Calculated properties

Formula	Symmetry	Case	Functional	Remark	Result	experimental value
Ca3O12Sc2Si3 garnet	-	-	r²SCAN+U ΔSCF, scaled to measurement	-	energy of Ce³⁺'s lowest 4f-5d absorption 2.68 eV; energy of Ce³⁺'s 5d-4f emission 2.37 eV	-
Ca4Ga6O14	Fmm2	-	r2SCAN	-	hole self-trapping energy 1.42 eV; depth of the self-trapped hole's level 2.85 eV; depth of the level of a hole self-trapped on O 2.85 eV	-
La2SnTe	R-3m	-	r2SCAN	-	volume 36 Å³/atom	-
trippkeite (As2CuO4)	-	-	r2SCAN	-	mean surface energy of the equilibrium shape 0.20 J/m²; share of the equilibrium shape on its main form of face 72 %; flatness of the equilibrium shape 1; elongation of the equilibrium shape 3.86; sphericity of the equilibrium shape 0.73; formation energy of a 5 nm particle -1.099 eV per atom	-
Mg8Cu9Be4	P1	-	PBEsol	-	bulk modulus 87 GPa	-
CsTaW3O12	P213	-	PBEsol	-	formation energy -2.4 eV/atom	-
W2O5	P-1	-	r2SCAN	-	formation energy -2.2 eV/atom	W2O5 (phase not stated): formation enthalpy = -337.9 kcal/mol, or -2.093 eV/atom (298 K)
GdO16VZr6	P1	-	r2SCAN	-	density 5.91 g/cm³; cohesive energy 7.24 eV/atom	-
B3Ga3MgNi9Tb2	R-3m	C interstitial defect (C_i)	r2SCAN	in a cell of 36 atoms	binding energy of one added C atom -2.20 eV; volume that one added C atom takes up 8.8 Å³	-
InNb2O6Sr	Fm-3m	-	r2SCAN	-	formation energy -2.7 eV/atom	-
Ba4CuZn3Si19	R3c	(13-41) surface	r2SCAN	-	surface energy 1.0 J/m2	-
ordered Hf0.5Zr0.5O2	P2_1/c	-	HSE06	-	calculated least direct gap 5.73 eV	-
Ag15Al7B8GdHO32	P1	-	HSEsol	-	density 6.25 g/cm³; energy above competing phases 99 meV/atom	-
rock-salt ZnO	Fm-3m	-	r²SCANh	-	formation energy -1.6 eV/atom	ZnO (zincite, P63mc): formation enthalpy = -348.28 kJ/mol (298 K)
RuZn3	I4/mmm	-	r2SCAN	-	formation energy -0.2 eV/atom	-
AlFeGa2Mn2	P4/nmm	-	r2SCAN	-	shear modulus 62 GPa; Young's modulus 157 GPa	-
GeNi2Pt2Zn3 (103)	P4/mmm	spin polarisation off	r2SCAN	-	work function 4.8 eV	-
CsO3Sb	R-3	-	HSE06	-	calculated least direct gap 4.59 eV; calculated band gap with spin-orbit coupling 4.39 eV	-
BaLa2Te4 (110)	I-42d	-	r²SCAN+rVV10	-	surface energy 0.7 J/m2	-
PtSO4	Pccm	-	r2SCAN	-	shear modulus 19 GPa; Young's modulus 50 GPa	-
N5Ru2Zr8	P4/mmm	-	r2SCAN	-	formation energy -1.5 eV/atom	-
Mg4TiTaN6	C2	-	r2SCAN	-	net magnetic moment 0.0 μB/atom	-
BrMnS2Sb (100)	C2/m	-	r²SCAN+U+rVV10	-	surface energy 0.4 J/m2	-
ScS	P63/mmc	-	r²SCAN+rVV10	-	volume 18 Å³/atom	ScS (Fm-3m): volume = 17.23 Å³/atom (diffraction)